We ran PET-OMat-S (machine-learned potential) on ZrMnPt2 (Pmmm) (-0.5% biaxial strain in the (001) plane) (remark: not the ground state) and found that its volume is 15.9 Å³/atom.
When Tl2BaSe2O8 (R-3m, No. 166) is calculated with HSE06 hybrid DFT, the volume is 17.8 Å³/atom.
We ran HSE06+D3 on BS (P-3m1, No. 164) and found that its volume is 14.0 Å³/atom.
We ran r2SCAN meta-GGA on GaCr2C MAX phase and found that its calculated band gap is 0.00 eV. Measurements on it find a band gap of 0 eV (Cr2AlC type, a metal, no gap).
We ran r2SCAN meta-GGA on Pd2FeTi (I4/mmm, No. 139) (remark: doubtful) and found that its longitudinal speed of sound in a polycrystal is 5.529 km/s, its transverse speed of sound in a polycrystal is 2.929 km/s and its elastic Debye temperature is 401.1 K.
We ran DFT-LDA on HfSn3S4Se2Te2 (Cm) and found that its density of states within about 0.4 eV of the Fermi level is 0.270 states/eV per atom.
When AgNaI6 (P-1, No. 2) (+1.5% biaxial strain in (001), no Poisson relaxation) is calculated with r2SCAN meta-GGA (remark: doubtful), the hole mass (harmonic mean over directions) is 0.966 m_e.
We ran evGW@r2SCAN on SiC2N4 (Pn-3m, No. 224) (under biaxial strain of +1.2% in the (111) plane) and found that its median energy of the optical transitions is 10.49 eV.
When Ga3In3PAs5 (R3, No. 146) (under uniaxial strain of -1% in the [0001] direction) is calculated with vdW-DF2, the volume is 28.4 Å³/atom.
We ran r2SCAN meta-GGA on Al2Co3Cu (P4/mmm, No. 123) (lattice parameters set to TiCo3Al2 values) (remark: doubtful) and found that its orbital moment of the most magnetic element is 0.056 μB.
We ran DFT-LDA on Co2U (Fd-3m, No. 227) (remark: doubtful: it includes the strain energy of another functional's geometry) and found that its formation energy is -0.27 eV/atom.
When Ba2FeCoO6 (Fm-3m) is calculated with DFT (PBEsol), the elastic constant C44 is 115.0 GPa, the largest spin moment on one atom is 2.621 μB, the Poisson's ratio (Hill average) is 0.249, the longitudinal speed of sound in a polycrystal is 6.230 km/s, the transverse speed of sound in a polycrystal is 3.600 km/s and the elastic Debye temperature is 524.1 K.
When FeNi5As (P4/mmm) (at 7.5 GPa) is calculated with v2-sregTM, the density of states within about 0.2 eV of the Fermi level is 0.432 states/eV per atom, the spin polarisation near the Fermi level is -15.00 % and the largest spin moment on one atom is 3.071 μB.
When Bi2Ru (Pnnm, No. 58) is calculated with HSE06 hybrid DFT, the elastic Debye temperature is 278.6 K.
We ran DFT (PBEsol) on ordered Cd0.5Mg0.5S (I-42d, No. 122) (lattice parameters set to PbMgS2 values) and found that its mean electron effective mass is 0.18 m_e.
We ran evGW0@r2SCAN on Ga2Se2Te (I41md) (-0.75% biaxial strain in the (001) plane) and found that its calculated smallest direct gap is 3.156 eV.
When CClN (Pmmn, No. 59) (at p = 1.5 GPa) is calculated with DD-r2SCANH, the calculated band gap is 9.18 eV.
We ran DFT (PBEsol) on NbCo4Ru5 (P4/mmm) and found that its formation energy is 0.15 eV/atom.
We ran MACE-MPA-0+D3(BJ) (machine-learned potential) on Li14Mn2O9 (P-3) (+3% biaxial strain in the (0001) plane, other dimensions held) and found that its energy relative to the unstrained cell is 9.015 meV/atom and its mean in-plane stress, positive in tension is 4.719 GPa.
We ran PET-MAD-S 1.6 (machine-learned potential) on AlGaInP3 (P3m1, No. 156) and found that its bulk modulus is 74 GPa.
When β-Cu2BaS2 ([001]–[100] shear strain: +5.4%) is calculated with DFT-LDA, the calculated smallest direct gap is 0.227 eV. Experimentally, unstrained Cu2BaS2 (α, Pnma) has a band gap of 2.3 eV.
When SnZrS4 (P-4m2, No. 115) is calculated with vdW-DF2, the volume is 25.8 Å³/atom.
When a free-standing 2D crystal of ZnCl2 is calculated with HSEsol, the ionization energy is 8.76 eV.
We ran vdW-DF2 on Al4CuCo5 (P4/mmm, No. 123) (at p = 10 GPa) and found that its net magnetic moment is 0.00 μB/atom.
We ran r2SCAN meta-GGA on Zn2Nb (I4/mmm, No. 139) and found that its density of states within about 0.2 eV of the Fermi level is 0.289 states/eV per atom and its mean Fermi velocity is 7.104 10⁵ m/s.
When PtNbS3Se (P3m1, No. 156) is calculated with rVV10, the density of states within about 0.2 eV of the Fermi level is 0.428 states/eV per atom, the shear modulus (Hill average) is 29.18 GPa, the Young's modulus (Hill average) is 72.81 GPa, the elastic constant C11 is 151.1 GPa, the elastic constant C12 is 42.29 GPa and the elastic constant C13 is 22.46 GPa.
We ran DFT (PBEsol) on X2-Y2SiO5 (C2/c) (-1% biaxial strain in the (001) plane) and found that its volume is 13.0 Å³/atom. Measurements on unstrained Y2SiO5 (C2/c) find a volume of 13.83 Å³/atom (diffraction).
When GaK3H2F4 (C2/m, No. 12) is calculated with DFT (PBEsol), the hole mass (harmonic mean over directions) is 2.474 m_e.
When tetradymite-type Bi2Se2Te (under biaxial strain of +1.5% in the (11-20) plane) is calculated with rev-vdW-DF2, the mean electron effective mass is 0.12 m_e.
We ran PET-OMat-S (machine-learned potential) on Zn4Cu4ScYSr2 (C2/m, No. 12) and found that its bulk modulus is 51 GPa.
We ran PBEsol+SOC on GaCoRuTa (F-43m, No. 216) (under biaxial strain of +2% in the (111) plane) and found that its net magnetic moment is 0.24 μB/atom.
When CuO2 (R-3m) is calculated with r2SCAN+D3(BJ) (remark: without LO-TO splitting), the highest zone-center phonon frequency is 506 cm-1.